compound	space group	case	method	remark	result	experiment
WS2	P6_3/mmc, hexagonal	-	PBE+D3(BJ)	-	hole effective mass (harmonic mean over directions) 0.636 m₀	WS2 (single-layer 2H, P63/mmc): hole mass 0.45 m_e (monolayer, doped, 85 K, ARPES)
CdZnTe2	P3m1, trigonal	P = 1.5 GPa	PET-OMat-S (machine-learned potential)	-	average volume per atom 31.7 Å³ per atom	-
SnSb	P6/mmm, hexagonal	-	GGA-PBEsol	without LO-TO splitting	ω_max(Γ) 132 cm-1	-
VCo2NiSi2	P2_1/m, monoclinic	-	GGA-PBEsol	-	cell length a 5.532 angstrom; b-axis lattice constant 3.543 angstrom; lattice parameter c 6.872 angstrom; theoretical density 6.994 g/cm^3; average nearest-neighbor distance ⟨dNN⟩ 2.288 angstrom; β (conventional cell) 90.20 °	-
Li2OsFeN6	R-3	at 8 GPa	r2SCAN+rVV10	-	DOS near EF (about ±0.2 eV) 0.596 states/eV per atom; largest local magnetic moment (spin contribution) 0.008 Bohr magnetons	-
Ga2SbB3As6	P3m1, trigonal	-	DFT-LDA	-	enthalpy of formation 0.24 eV per atom	-
Au2NiSn	F-43m	-	DFT-LDA	-	enthalpy of formation 0.00 eV per atom	-
α-GeTe	R3m, rhombohedral	-	GGA-PBEsol	-	enthalpy of formation -0.10 eV per atom	formation enthalpy -0.174 eV/atom
Sm2Fe3As4	Ibam, orthorhombic	-	GGA-PBE	-	cell length a 10.04 angstrom; b-axis lattice constant 11.29 angstrom; lattice parameter c 5.574 angstrom	-
high-temperature clinoenstatite (MgSiO3)	C2/c	+2% uniaxial strain along [010]	GGA-PBEsol	-	computed minimum vertical band gap 4.695 eV	unstrained MgSiO3 (enstatite, Pbca): band gap 8.8 eV (300 K, normal-incidence specular reflectance)
Nb2Se8I	I422, tetragonal	-	PET-MAD-S 1.6 (machine-learned potential)	-	lowest q = 0 optical phonon frequency ν_opt (minus sign if imaginary) 35.16 cm-1	-
Fe3Pt6Ni2Ag	C2/m, monoclinic	(010) plane strained biaxially by -2.4%	GGA-PBE	-	cell length a 9.104 angstrom; b-axis lattice constant 5.667 angstrom; lattice parameter c 6.498 angstrom; theoretical density 15.50 g/cm^3; average nearest-neighbor distance ⟨dNN⟩ 2.621 angstrom; shortest Ni–X distance (X in the first shell) 2.630 angstrom	-
YN	Fm-3m, cubic	cell parameters taken from InN	GGA-PBEsol	without LO-TO splitting	ω_max(Γ) 278 cm-1	-
Pb5SeTe4	R-3m, rhombohedral	under uniaxial strain of -1.5% in the [11-20] direction	GFN1-xTB (tight binding)	-	average volume per atom 29.2 Å³ per atom	-
VS2	P-3m1	-	rev-vdW-DF2	-	average volume per atom 16.8 Å³ per atom	-
cementite-type Pd3P	-	-	r²SCAN	-	computed bandgap 0.00 eV	band gap 0 eV (Fe3C type, oP16, a metal, no gap)